ordered HgTe0.75S0.25 (P-43m, no. 215) by DFT (LDA) -> K0 50 GPa
Li2AlGaTe4 (I-4) by DFT (LDA) -> K0 33 GPa
CaCrO4 (calcium chromate) (I41/amd, no. 141) by PET-OMAD-S (machine-learned potential) -> K0 75 GPa [experiment: bulk modulus 103.7 GPa]
FHK2 (P4/mmm, no. 123) by DFT (PBE) -> K0 21 GPa
fcc iridium by DFT (PBE) -> K0 339 GPa [experiment: bulk modulus 341 GPa (fcc, powder, 300 K, XRD in diamond-anvil cell)]
A15 SbV3 (Pm-3n, no. 223) by PET-OMAD-S (machine-learned potential) -> K0 177 GPa
Al2NiRh (P4/mmm, no. 123) by MACE-MPA-0 (machine-learned potential) -> K0 182 GPa
AlAs3In2 (P-3m1, no. 164) by DFT (LDA) -> K0 81 GPa
AlRh (R-3m, no. 166) by DFT (PBEsol) -> K0 213 GPa
ordered ZnS0.5Te0.5 (P3m1, no. 156), (0001) in-plane biaxial strain of +3% by DFT (PBEsol) -> K0 50 GPa
KMgSb (P4/nmm, no. 129) by PET-OMAD-S (machine-learned potential) -> K0 23 GPa
N3Ta2V (P-6, no. 174) by MACE-MPA-0 (machine-learned potential) -> K0 244 GPa
C2TaZr (P4/mmm, no. 123) by PET-OMat-S (machine-learned potential) -> K0 266 GPa
B3N2P (I-4m2) by AM05 -> K0 275 GPa
2H delafossite copper indium oxide by DFT (PBEsol) -> K0 135 GPa
half-Heusler ZrNiSn (F-43m) by PET-OMAD-S (machine-learned potential) -> K0 125 GPa
face-centered cubic platinum by MEAM (force field) -> K0 289 GPa [experiment: bulk modulus 278 GPa]
marcasite-type FeP2 (Pnnm) by PET-OMAD-S (machine-learned potential) -> K0 183 GPa
CN3Nb4 (P4/mmm, no. 123) by DFT (r2SCAN) -> K0 319 GPa
AlInN3Sc (P3m1, no. 156), ε_[0001] = +2%, uniaxial by DFT (PBEsol) -> K0 201 GPa
zinc-blende GaSb (F-43m), +2.4% biaxial strain in the (001) plane by DFT (PBEsol) -> K0 46 GPa [experiment: unstrained GaSb (F-43m): bulk modulus 56.4 GPa (at 298 K, from ultrasonic wave velocities)]
AgAlCuTi (P4mm, no. 99) by EAM (force field) -> K0 102 GPa
rock salt cadmium(II) oxide, P = 6 GPa by DFT (PBEsol) -> K0 175 GPa [experiment: CdO (monteponite, Fm-3m) at ambient pressure: bulk modulus 148 GPa (298 K, isothermal, K' fixed at 4)]
ordered CaSe0.5S0.5 (P4/mmm, no. 123) by DFT (PBEsol) -> K0 56 GPa